* Ag5Au3S4 [P1, #1]: r²SCAN volume 23 Å^3/atom
* AlPSe2S2 [P1, #1], treated as non-magnetic: r2SCAN+rVV10 ΔE_f -0.6 eV per atom
* orthorhombic copper zinc silicon selenide: r²SCAN r2SCAN-BTE κ_l ∥ a at 300 K 4.98 W/m-K, BTE-calculated b-direction phonon thermal conductivity κ_ph at 300 K in r2SCAN 4.22 W/m-K, c-axis phonon thermal conductivity κ_ph at T = 300 K (Boltzmann transport equation, r²SCAN meta-GGA) 5.42 W/m-K, phonon mean free path at 50% cumulative lattice thermal conductivity at 300 K (BTE, r2SCAN) 163.8 nm, isotopically pure average lattice thermal conductivity at 300 K (r2SCAN, BTE) 4.92 W/m-K, proportion of heat-carrying phonon scattering due to four-phonon interactions in an r2SCAN BTE calculation at 300 K 13.0 %
* lanthanum niobate [I4_1/a, #88]: HSE theoretical min. direct gap 5.93 eV, theoretical electronic band gap E_g with SOC included 5.88 eV, ρ 5.80 g/cm3, E_compound − E_competing phases -84 meV/atom [measured: LaNbO4 (C2/c): optical gap = 4.35 eV (from a fit that allows for excitons, at an unstated temperature, by diffuse reflectance, on a powder); LaNbO4 (monoclinic fergusonite, C2/c): band gap = 4.35 eV (powder, UV-vis diffuse reflectance); LaNbO4 (monoclinic, C2/c): density = 5.906 g/cm³ (powder, X-ray density, XRD unit cell)]
* LaZrTa3O11 [C2, #5]: r²SCAN ΔE_f -3.4 eV per atom
* ThRu2Ge2 [I4/mmm, #139], (116) surface: r2SCAN+rVV10 surface energy γ 1.8 J/m2
* K3Al2(PO4)3 [Pna2_1, #33]: HSE theoretical bandgap energy 6.4 eV
* CsCl-type ScPd: r²SCAN charge-current spin polarization P_j (majority spin positive) 0.00 %, lowest plasma frequency ω_p along any direction 6.82 eV, largest principal plasma frequency 6.82 eV, ρλ figure of merit 7.8 10⁻¹⁶ Ω m², resistivity times electron mean free path along the axis where the product is smallest 7.8 10⁻¹⁶ Ω m², ρ × λ (worst-case axis) 7.8 10⁻¹⁶ Ω m²
* tetragonal double perovskite Sr2GaSbO6: HSE06 with spin-orbit coupling, on the junction's k-mesh theoretical band gap of the junction material with spin-orbit coupling 3.34 eV
* orthorhombic SrTcO3: r²SCAN B_0 187 GPa
* hafnium pyrovanadate [Pa-3, #205]: HSE theoretical bandgap energy 4.2 eV
* Sn4As3 [R-3m]: r2SCAN+rVV10 ρ 6.66 g/cm3, E_compound − E_competing phases -7 meV/atom, atomisation energy per atom 3.38 eV per atom, density of states at the Fermi level 0.26 per eV per atom
* BiAlTeO6 [P312, #149]: DD-RSH-CAM with spin-orbit coupling theoretical energy by which the lowest direct gap exceeds the band gap with the DD-RSH-CAM functional 0.04 eV
* Zr2Sb [I4/mmm, #139]: Ziman's formula (on r2SCAN's electron-phonon coupling, with PBEsol's spin-orbit correction) phonon-limited temperature coefficient of resistivity α (300 K) 0.357 % per K
* Mg2Ge3O8 [C2/m, #12]: r2SCAN+rVV10 ρ 4.97 g/cm3, E_compound − E_competing phases 40 meV/atom, atomisation energy per atom 5.22 eV per atom
* V6PdGa [Pm-3, #200], treated as non-magnetic: r²SCAN ΔE_f -0.2 eV per atom
* HgSnS [Pmn2_1, #31]: HSE net magnetic moment μ 0.0 μB/atom
* AcRh6Sn4 [P-6m2, #187], (21-31) surface: r²SCAN surface energy γ 1.5 J/m2
* La4Bi2O [I4/mmm, #139]: r2SCAN+rVV10, from the optical spectrum intraband plasma frequency 2.76 eV
* SrY2Se4 [Pnma, #62]: r²SCAN net magnetic moment μ 0.0 μB/atom
* Fe2Co5 [C2/m, #12]: r²SCAN volume 11 Å^3/atom
* CdSn2Bi2 [I4/mmm, #139]: r2SCAN+rVV10 ΔE_f 0.3 eV per atom
* Hg2CdTe3 [Imm2]: r2SCAN+rVV10 volume 35 Å^3/atom
* Cu2ZnSiTe2Se2 [C2]: harmonic phonons in HSE06 (as a correction to r2SCAN's) ⟨ω_ph⟩ (HSE06) 158 cm-1, zero-point vibrational energy calculated with HSE06 29.4 meV/atom, wavenumber of the softest cell-doubling phonon with the HSE06 hybrid functional (negative when imaginary) 45 cm-1, upper limit of the phonon spectrum calculated with HSE06 408 cm-1, one-dimensional root-mean-square displacement of tellurium at 0 K (HSE06) 0.0385 Å, HSE06-calculated mean force constant of the tellurium sublattice 137 N/m